Calculated properties

LaP3O9 in C222_1 by r2SCAN+rVV10 -> magnetization M 0.00 μB per atom
ordered In0.75Ga1.25O3 in Ia-3d by HSE06 hybrid DFT -> magnetization M 0.00 μB per atom
SiO2 in P6_222 by r2SCAN meta-GGA -> magnetization M 0.00 μB per atom
NdAlGe in I4_1md by r2SCAN meta-GGA (remark: 4f moments left out) -> magnetization M 0.00 μB per atom; vs measured: saturation moment per atom 0.9367 μB (tetragonal LaPtSi type, 1.8 K, high-field magnetisation)
AlTa2Se6 in C2/m by r2SCAN+rVV10 -> magnetization M 0.00 μB per atom
Mn6Ga2C in Fm-3m by r2SCAN meta-GGA -> magnetization M 0.00 μB per atom
HoFe2Si2 in I4/mmm by r2SCAN meta-GGA (remark: 4f moments left out) -> magnetization M 1.00 μB per atom
CaPd2As2 in I4/mmm by r2SCAN meta-GGA -> magnetization M 0.00 μB per atom
K2HfF6 in C2/c by r2SCAN0 -> magnetization M 0.00 μB per atom
ZrTi4C5 in C2/m by r2SCAN meta-GGA -> magnetization M 0.00 μB per atom
Ruddlesden-Popper Sr3Fe2O6 by r2SCAN meta-GGA -> magnetization M 0.00 μB per atom
CaGd2Te4 in P2/m by r2SCAN meta-GGA -> magnetization M 0.00 μB per atom